Calculated properties

Zr2Ti2Au in Cmmm by r2SCAN -> ρ 8.076 g/cm³, average nearest-neighbor distance ⟨d_NN⟩ 2.961 Å, unit cell dimension a 4.373 Å, b 20.69 Å, lattice parameter c 4.319 Å, average distance from the Au site to its 12 nearest neighbors 2.978 Å
La₂RuGa₁₀ in No. 139 by r2SCAN -> E_f -0.5 eV/atom
Sr4TiCoO8 in Cmmm, at 12 GPa by r2SCAN -> net spin moment 0.1 Bohr magnetons per atom
Fe₂ZnAl in No. 139, moments aligned ferromagnetically by PBEsol -> DOS near E_F (about ±0.4 eV) 0.682 states/eV per atom, spin polarisation near the Fermi level -53.99 %, C11 168.8 GPa, C12 174.9 GPa, C13 117.7 GPa, C33 212.9 GPa
Sc6Sn2N in P-3m1 by PBEsol -> DOS near E_F (about ±0.2 eV) 1.241 states/eV per atom
Cs2UO2Cl4 in C2/m, +1.5% biaxial strain in the (001) plane by SevenNet-0+D3(BJ) (machine-learned potential) -> atomic volume 30 Å3/atom [observed: unstrained Cs2UO2Cl4 (C2/m): volume = 28.58 Å³/atom (100 K, diffraction)]
U₂Fe₃Al in No. 194 by PBEsol (remark: doubtful) -> wavenumber of the lowest-lying optical phonon at the Brillouin zone centre (negative if imaginary) -65.85 cm⁻¹
Sc₂MnAuC in No. 123 by LDA (remark: not the ground state; doubtful) -> atomic volume 14 Å3/atom
Na₂AgTl₃S₆ in No. 12, under biaxial strain of +2.25% in the (001) plane by HSE06 -> calculated band gap 0.9 eV
SrAl2ZrO6 in R32 by r2SCAN -> E_f -3.3 eV/atom
Sc₂CuInO₅ in No. 156 by rev-vdW-DF2 -> reflectivity at 589 nm 15.52 %, n at 589 nm 2.235, imaginary part of the refractive index at 589 nm 0.342, n at 193 nm 2.166, imaginary part of the refractive index at 193 nm 1.601
α-Ta5Si3 in I4/mcm by PBEsol (remark: doubtful) -> ρ 13.17 g/cm³, lattice parameter c 5.066 Å [observed: density = 13.03 g/cm³ (α, B3Cr5 type), c = 5.06 Å (T1, tetragonal)]
C15 ZrCr₂ in No. 227 by r2SCAN -> unit cell dimension a 7.093 Å, ρ 7.268 g/cm³, average nearest-neighbor distance ⟨d_NN⟩ 2.652 Å, minimum distance from Zr to its nearest neighbors 2.941 Å, distance from zirconium to the furthest atom in its first coordination sphere 3.071 Å [observed: a = 7.195 Å (C15); ZrCr2 (phase not stated): density = 6.8 g/cm³]
Ti₅Co₂ in No. 15 by r2SCAN -> minimum distance from Co to its nearest neighbors 2.302 Å, distance from cobalt to the furthest atom in its first coordination sphere 2.909 Å
Sn₂TeO₅ in No. 114 by LAK -> harmonic average of the effective mass of holes over crystal directions 4.451 m_0
Ni₆Pd₂Sn₃Sb in No. 25, uniaxial [001] strain of +1% by r2SCAN+rVV10 -> DOS near E_F (about ±0.4 eV) 0.614 states/eV per atom, energy relative to the unstrained structure 0.737 meV atom⁻¹, tension-positive uniaxial stress 1.436 GPa